Task: estimate the GGA-PBEsol result for ZnY in #221 (keeping the MgY lattice) (remark: without LO-TO splitting).
Answer: highest Γ-point phonon frequency 96 cm⁻¹

Q: What does HSE give for Ca2CuGa3Al4 in #115?
A: The K_0 is 65 GPa.

Q: What does HSE give for double perovskite Ca3WO6?
A: The volume per atom is 12.9 A^3/atom.
In the lab, Ca3WO6 (P21/c) shows a volume of 12.91 Å³/atom (diffraction).

Q: What does GGA-PBEsol give for MoRu4Co3 in Cmm2?
A: The total magnetic moment per atom is 0.18 μ_B/atom.

Q: What does r²SCAN+D3(BJ) give for C2F6Br5SeTa in #36?
A: The volume per atom is 23.6 A^3/atom.

Task: estimate the r²SCAN result for Zr2Pd7 in #12.
Answer: DOS within ~0.2 eV of E_F 0.523 states/eV per atom

Q: What does HSEsol give for Gd2Cu2S5 in #84?
A: The total magnetic moment per atom is 1.41 μ_B/atom.

Q: What does MACE-MPA-0 (machine-learned potential) give for AlBiS in #36 (under biaxial strain of -1% in the (001) plane)?
A: The strain energy per atom is 1.410 meV atom⁻¹ and the mean biaxial stress (tension positive) is -0.831 GPa.

Task: estimate the GGA-PBEsol result for Zn4Sn3SiP8 in C2 (+2.4% biaxial strain in the (001) plane) (remark: doubtful).
Answer: electron effective mass m* 0.09 m_e

Q: What does r²SCAN give for double perovskite Sr2YTaO6 (under an applied pressure of 8 GPa)?
A: The volume per atom is 13.5 A^3/atom.
Experimentally, Sr2YTaO6 (P21/c) at ambient pressure has a volume of 14.04 Å³/atom (293 K, diffraction).

Q: What does LDA give for Ni7GaAs2 in #139?
A: The DOS within ~0.2 eV of E_F is 0.469 states/eV per atom.

Q: What does GGA-PBEsol give for UBi2O6 in #164 (under biaxial strain of +2% in the (0001) plane) (remark: doubtful: two programs disagree under PBEsol)?
A: The directionally averaged hole effective mass (harmonic mean) is 1.617 m_e.

Task: estimate the AM05 result for La5CSe4 in I4.
Answer: DOS within ~0.2 eV of E_F 0.514 states/eV per atom

Q: What does EAM (force field) give for Fe3Cu4 in R3?
A: The K_0 is 132 GPa.

Task: estimate the OFR2 result for TiNiGe in #187.
Answer: E_form -0.60 eV/atom

Q: What does LDA give for Ba2SrSb2 in #164?
A: The K_0 is 32 GPa.

Task: estimate the PET-MAD-S 1.6 (machine-learned potential) result for LaAlC in #63 (remark: without LO-TO splitting).
Answer: highest Γ-point phonon frequency 637 cm⁻¹

Task: estimate the r²SCAN-L result for MoRh3Al2 in #123 (uniaxial [001] strain of +0.75%) (remark: doubtful: the average over energy may be far from the value at the Fermi level itself, and can even change the other way).
Answer: DOS within ~0.2 eV of E_F 0.414 states/eV per atom

Q: What does r²SCAN give for Ti6CSe2 in C2/m (-3.6% biaxial strain in the (001) plane, other dimensions held)?
A: The mean nearest-neighbor separation is 2.279 Å, the shortest bond length from Ti to its first coordination sphere is 2.093 Å and the longest Ti–neighbour distance in the first coordination sphere is 2.620 Å.

Q: What does BLYP give for V4CrMn in #123 (remark: doubtful: it includes the strain energy of another functional's geometry)?
A: The E_form is -0.12 eV/atom.

Q: What does r²SCAN+D3(BJ)-ATM give for BaSrZrTaO6 in #131?
A: The volume per atom is 13.9 A^3/atom.

Task: estimate the BEEF-vdW result for La3Fe2Ge4 in #12 ([100], [010] shear strain component = +3.6%).
Answer: theoretical band gap 0.00 eV

Task: estimate the GW (G0W0 from PBE) result for 3C-SiC (under biaxial strain of +2% in the (111) plane).
Answer: theoretical direct gap E_g,dir 5.400 eV
Experiment gives unstrained SiC (3C, F-43m) a smallest direct gap of 6.0 eV (298 K).

Task: estimate the GGA-PBEsol result for CuCdAlSe3 in #8 (keeping the CuCdAlS3 lattice) (remark: doubtful).
Answer: directionally averaged hole effective mass (harmonic mean) 0.272 m_e